First-principles data

BaCaNi in P2$_1$/m, uniaxial [100] strain of +2% by DFT (LDA) -> atomic volume 31.3 A^3/atom
Li$_2$Mg in Cmcm by DFT-r2SCAN -> atomic volume 20.7 A^3/atom
ordered Mg$_{0.2}$Hg$_{0.8}$Se$_{0.2}$Te$_{0.8}$ in Imm2 by SCAN+rVV10 -> atomic volume 32.4 A^3/atom
Mg$_2$GeO$_4$ in Imma by HISS -> atomic volume 10.1 A^3/atom [experiment: Mg2GeO4 (Fd-3m): volume = 10.01 Å³/atom (diffraction)]